formula; space group; case; theory; remark; result; experimental value
ordered Sn0.4Si0.2Ge0.4; R3m, no. 160; -; GGA-PBEsol; -; cell volume per atom 26.8 A^3/atom; -
NaY2AgSe4 (sodium yttrium silver selenide); P2/m, no. 10; -; DD-r²SCANH; -; computed direct band gap 3.290 eV; -
BaAgI3 (barium silver iodide); C2/m, no. 12; -; GGA-PBEsol; -; computed band-gap energy 2.61 eV; -
ordered AlP0.5As0.5; R-3m, no. 166; -; revTPSS; -; cell volume per atom 17.0 A^3/atom; -
Re-Pt compound RePt2; Cmcm, no. 63; -; CHGNet 0.3.0 (machine-learned potential); "doubtful: it relaxed to a cell whose proportions differ from the given one's by over 8%; without LO-TO splitting"; highest Γ-point phonon frequency 159 cm⁻¹; -
Sn3Zn2SeSTe3; Cm; -; r²SCAN+rVV10; -; direction-averaged hole mass mh (harmonic mean) 0.345 m_0; -
ordered AgAlSe1.5Te0.5; C2, no. 5; -3% isotropic strain within the (001) plane; GGA-PBEsol; -; "E(ε) − E(0) 9.848 meV per atom; ⟨σ∥⟩ (tension positive) -2.042 GPa"; -
Cu2HgSnTe4; I-42m; -; rev-vdW-DF2; -; cell volume per atom 30.6 A^3/atom; -
Zr3RhZn3Ge2 (zirconium rhodium zinc germanide); P-62m, no. 189; -; GGA-PBEsol; -; electrical resistivity at 300 K 36.5 μΩ·cm; -
SbAlF6; R-3, no. 148; -; HISS; doubtful; electron band mass 0.94 m_0; -
BaMgGe (barium magnesium germanide); P4/nmm, no. 129; -; HSE06 hybrid DFT; -; cell volume per atom 28.9 A^3/atom; volume = 28.42 Å³/atom (diffraction)
Li4CuBr5; R3m; -; GGA-PBEsol; -; "C13 17.20 GPa; C33 38.54 GPa; C44 5.43 GPa; ν (Hill average) 0.371; longitudinal sound speed in the polycrystalline material 3.196 km s⁻¹; vt (polycrystal) 1.448 km s⁻¹"; -
PbGeTe4; I422; -; HSE06 hybrid DFT; -; softest optical mode frequency at q = 0 (negative if unstable) -108.1 cm⁻¹; -
GeSi11; P3m1; -; GFN1-xTB (tight binding); -; cell volume per atom 22.2 A^3/atom; -
ScIn3O6 (scandium indium oxide); P-6m2, no. 187; -; GGA-PBEsol; -; θD from the mean sound velocity 423.8 K; -
Pd-Au-Cu compound Pd2AuCu; P4/mmm, no. 123; -; MACE-MPA-0 (machine-learned potential); without LO-TO splitting; highest Γ-point phonon frequency 197 cm⁻¹; -
ordered Mg0.4Zn0.6S0.6Se0.4; R3m, no. 160; -; GGA-PBEsol; -; formation energy from the elements -0.96 eV/atom; -
KMgPCl6; P312, no. 149; -; PET-MAD-S 1.6 (machine-learned potential); -; cell volume per atom 27.3 A^3/atom; -
TiWVC3 (titanium tungsten vanadium carbide); P3m1, no. 156; -; r2SCAN meta-GGA; -; softest optical mode frequency at q = 0 (negative if unstable) 104.5 cm⁻¹; -
RbBrF; I4/mmm, no. 139; -; GGA-PBEsol; without LO-TO splitting; highest Γ-point phonon frequency 297 cm⁻¹; -
Ti6Al2As (titanium aluminum arsenide); P-62m, no. 189; at the lattice parameters of Ti6Ga2As; HSE06 hybrid DFT; -; near-Fermi-level density of states (DOS, window half-width ≈ 0.2 eV) 0.603 states/eV per atom; -
AgAlO2; I-42d; -; SCAN+rVV10; -; cell volume per atom 12.5 A^3/atom; AgAlO2 (P63/mmc): volume = 11.09 Å³/atom (diffraction)
Ag-Sn compound AgSn; Pmma, no. 51; -; vdW-DF3-opt1; -; "near-Fermi-level density of states (DOS, window half-width ≈ 0.2 eV) 0.326 states/eV per atom; Fermi velocity averaged over the Fermi surface 10.57 10⁵ m/s"; -
Ca-Ag-Au-In compound Ca6AgAuIn4; I4/mmm, no. 139; -; HSE06 hybrid DFT; -; "near-Fermi-level density of states (DOS, window half-width ≈ 0.4 eV) 0.439 states/eV per atom; E_mix (ref. Ca3AgIn2 and Ca3AuIn2, both P4/mmm) 0.461 meV per atom"; -
Cd3In3P3SeS2; Cm; -; rev-vdW-DF2; -; electron band mass 0.04 m_0; -
CaWO4 (calcium tungsten oxide); P2/c, no. 13; -1.6% isotropic strain within the (100) plane; GGA-PBEsol; without LO-TO splitting; highest Γ-point phonon frequency 894 cm⁻¹; unstrained CaWO4 (I41/a): highest zone-centre phonon = 911 cm⁻¹ (room-temperature Raman scattering)
Ga2AlAs3 (gallium aluminum arsenide); P3m1, no. 156; at 1 gigapascals; HSE12s; -; computed direct band gap 1.886 eV; -
Ti2PtS4Se2; P3m1; -; rVV10; -; "near-Fermi-level density of states (DOS, window half-width ≈ 0.2 eV) 0.251 states/eV per atom; G_VRH 24.86 GPa; VRH Young's modulus 62.31 GPa; C11 129.9 GPa; C12 35.78 GPa; C13 19.04 GPa"; -
AgAlSe2 (silver aluminum selenide); P-4m2, no. 115; -; GW (G₀W₀@HSE06); -; computed band-gap energy 2.18 eV; AgAlSe2 (chalcopyrite, I-42d): band gap = 2.55 eV
In4Ga2P3Bi3; Pmm2; -; PET-MAD-S 1.6 (machine-learned potential); -; cell volume per atom 29.5 A^3/atom; -
InGa2P3 (indium gallium phosphide); P63mc, no. 186; -; DFT-LDA; -; cell volume per atom 21.5 A^3/atom; -
TaMo3S4Se4; P3m1, no. 156; -; r²SCAN+D3(BJ); -; computed band-gap energy 0.00 eV; -